C<sub>10</sub>H<sub>8</sub>Br<sub>2</sub>Cl<sub>2</sub>N<sub>2</sub>Pt [P-1] was studied in revTPSS, where its computed smallest valence-to-conduction band gap at the same k-point equals 2.191 eV. Within HISS, a sheet of WMoS3Se (+1% uniaxial strain in its plane, at right angles to a shortest lattice vector) (remark: doubtful) is found to have an IP of 6.5 eV. Within HSE06+D3(BJ), Sn<sub>3</sub>TaSSe<sub>7</sub> [P3m1] (+1% (0001) biaxial strain) is found to have a N(E) within ~0.4 eV of E<sub>F</sub> of 0.164 states/eV per atom, an energy difference ΔE with respect to the unstrained lattice of 2.221 meV per atom and an average in-plane stress (σ<sub>xx</sub> + σ<sub>yy</sub>)/2 (tensile > 0) of 1.509 GPa. Within GGA-PBEsol, ZnSbP [R3m] is found to have a lowest zone-centre optic mode frequency (negative when imaginary) of 73.93 cm^-1. Within r²SCAN, InYS<sub>3</sub> [Cmc2<sub>1</sub>] (remark: doubtful: it includes the strain energy of another functional's geometry) is found to have a formation enthalpy of -1.6 eV atom⁻¹. In<sub>2</sub>Sr<sub>4</sub>C [I4<sub>1</sub>/amd] was studied in r²SCAN, where its a-axis lattice constant equals 5.296 Å, its cell parameter along the c axis equals 32.05 Å, its D<sub>calc</sub> equals 4.375 g/cm³ and its average nearest-neighbour interatomic distance equals 2.860 Å. InCoZrMg [F-43m] was studied in r²SCAN, where its CBM effective mass equals 1.34 m0. TiFe2Al [P4/mmm] (-1.5% biaxial strain in the (100) plane) was studied in EAM (force field) (remark: without LO-TO splitting), where its top zone-centre optical mode equals 267 cm^-1. TlAg<sub>2</sub>RbSe<sub>2</sub> [P-3m1] (P-3m1 chemical order, 62% hetero-pairs) was studied in B3PW91, where its computed band gap equals 1.5 eV. Within HSE, SrGe2Te3 [P-3m1] is found to have a D<sub>calc</sub> of 5.649 g/cm³, an average nearest-neighbour interatomic distance of 3.073 Å, an a-axis lattice constant of 4.375 Å, a cell parameter along the c axis of 10.92 Å and a mean bond length between the Ge site and its 6 nearest neighbours of 3.028 Å. NiCoCeSb<sub>2</sub> [P4/nmm] (in the unit cell of CeCoNiAs<sub>2</sub>) was studied in GGA-PBEsol, where its computed band gap equals 0.0 eV. Rb₂K₂Mg₂SnSi [Amm2] was studied in r²SCAN, where its atomic volume equals 39 Å³/atom. thoreaulite (SnTa<sub>2</sub>O<sub>6</sub>) (-4.5% equibiaxial strain in (010), other strain components zero) was studied in HSE (remark: doubtful: two programs disagree under PBEsol), where its energy difference ΔE with respect to the unstrained lattice equals 50.60 meV per atom. Within CHGNet 0.3.0 (machine-learned potential), Mn<sub>3</sub>CoFe<sub>2</sub> [P2/m] (-1.5% (010) biaxial strain) is found to have an atomic volume of 10 Å³/atom. Experimentally, IrTaSi (Pnma) has a volume of 14.64 Å³/atom (diffraction). Within HSE, IrTaSi [Pnma] is found to have an atomic volume of 15 Å³/atom. HgPb<sub>5</sub>S<sub>6</sub> [C2/m] (-1.6% (001) biaxial strain) was studied in r²SCAN, where its atomic volume equals 25 Å³/atom. Within r2SCAN+SOC, CuK<sub>2</sub> [P6/mmm] is found to have a formation enthalpy of 0.5 eV atom⁻¹. Mn3Si [Pm-3n] (at 8 GPa) was studied in GGA-PBEsol, where its magnetic moment per atom equals 0.4 μB/atom. Within TASK, potassium peroxide (KO) [Cmce] ([100] axis strained uniaxially by +1.5%) is found to have a computed smallest valence-to-conduction band gap at the same k-point of 4.701 eV. C28H12F4N4O2S2 [P-1] (at 1 GPa) was studied in r2SCAN+D3(BJ)-ATM (remark: doubtful), where its CBM effective mass equals 1.60 m0. FePt2Ni [P2/m] was studied in EAM (force field), where its Voigt–Reuss–Hill shear modulus equals 54.93 GPa, its Hill-averaged Young's modulus equals 151.5 GPa, its Poisson's ratio from the Hill-averaged bulk and shear moduli equals 0.379, its polycrystalline longitudinal elastic wave velocity v<sub>l</sub> equals 4.124 km s⁻¹, its aggregate shear-wave velocity V<sub>S</sub> equals 1.821 km s⁻¹ and its Debye temperature Θ<sub>D</sub> from the average sound velocity equals 262.6 K. SnGaIr<sub>2</sub>Fe<sub>4</sub> [P-4m2] was studied in GGA-PBEsol, where its magnetic moment per atom equals 1.3 μB/atom. Sn<sub>2</sub>Ni<sub>3</sub>Cu<sub>2</sub> [C2/m] (at p = 6 GPa) was studied in GGA-PBEsol, where its atomic volume equals 15 Å³/atom. AlAuSc [P-62c] was studied in GGA-PBEsol, where its D<sub>calc</sub> equals 8.219 g/cm³ and its average nearest-neighbour interatomic distance equals 2.702 Å. Co<sub>4</sub>TaSi<sub>5</sub> [P4/mmm] was studied in r²SCAN, where its formation enthalpy equals -0.2 eV atom⁻¹. Within LDA, manganese monosulfide (MnS) [P4<sub>2</sub>/mnm] (remark: not the ground state) is found to have a computed band gap of 0.0 eV. Within r²SCAN, Pd<sub>4</sub>SrO<sub>8</sub> [R-3m] (-3% (0001) biaxial strain) (remark: doubtful: the average over energy may be far from the value at the Fermi level itself, and can even change the other way) is found to have a N(E) within ~0.4 eV of E<sub>F</sub> of 0.832 states/eV per atom. ordered K<sub>1.75</sub>Li<sub>1.25</sub>SbO<sub>4</sub> [P2] was studied in HSE (remark: doubtful: it includes the strain energy of another functional's geometry), where its formation enthalpy equals -1.6 eV atom⁻¹. Within LDA, Zr<sub>3</sub>NO [R-3] is found to have a computed band gap of 0.0 eV. AlIn<sub>2</sub>Se<sub>4</sub> [I-4] (+0.75% (001) biaxial strain) was studied in GGA-PBEsol, where its atomic volume equals 28 Å³/atom. Within PET-OMat-S (machine-learned potential), ScPdSn [P-62m] (-2% uniaxial strain along [0001]) is found to have an energy difference ΔE with respect to the unstrained lattice of 2.145 meV per atom and a longitudinal stress in uniaxial tension (+) or compression (−) of -1.779 GPa. Nb<sub>2</sub>Hf<sub>2</sub>B<sub>3</sub> [C2/m] (+2% (001) biaxial strain) was studied in optB88-vdW, where its N(E) within ~0.2 eV of E<sub>F</sub> equals 0.483 states/eV per atom.